Simulation summary

Within GGA-PBEsol, the praseodymium copper oxide Pr$_{2}$CuO$_{4}$ [#139] is found to have a maximum local spin moment of 1.688 μ_B. In the lab, it shows an ordered moment of 0.4 μB (for Cu, neutron diffraction).
Within PET-MAD-S 1.6 (machine-learned potential), the cesium tin sulfide Cs$_{4}$SnS$_{4}$ [#215] (uniaxial strain ∥ [110]: -0.75%) is found to have a volume per atom of 38.2 A^3/atom.
Within GGA-PBE, the cadmium cobalt oxide CdCo$_{2}$O$_{3}$ [#8] is found to have a total magnetic moment per atom of 1.00 Bohr magnetons per atom.
PbRu2SnO6 [P4/mmm] was studied in r²SCAN (remark: doubtful), where its density of states at the Fermi level equals 0.279 states/eV per atom and its maximum local spin moment equals 1.083 μ_B.
GeScGa$_{3}$Te$_{7}$ [#156] was studied in r²SCAN+rVV10, where its volume per atom equals 27.7 A^3/atom.
the lead hafnium tin oxide Pb$_{3}$Hf$_{2}$SnO$_{9}$ [#6] (in the unit cell of Pb$_{3}$Ti$_{2}$SnO$_{9}$) was studied in HSE06, where its theoretical E$_{g}$ equals 3.74 eV.
SiGe [#156] (uniaxial strain ∥ [11-20]: +2.4%) was studied in GGA-PBE, where its E(ε) − E(0) equals 5.340 meV/atom and its uniaxial stress (+ tensile, − compressive) equals 3.183 GPa.
Within GGA-PBEsol, the cesium mercury sulfide Cs$_{2}$HgS$_{2}$ [#55] is found to have a wavenumber of the lowest-lying optical phonon at the Brillouin zone centre (negative if imaginary) of 31.52 cm⁻¹, a direction-averaged optical dielectric constant of 3.971 and a static refractive index n(0) averaged over directions of 1.993.